DFT results

* bismuthinite (Bi₂S₃) (#62): DFT-HSE06 calculated least direct gap 2.00 eV, calculated band gap with spin-orbit coupling 1.46 eV; vs experiment: band gap 1.3 eV (orthorhombic); Bi2S3 (Pnma): smallest direct gap 1.7 eV (electrodeposited film)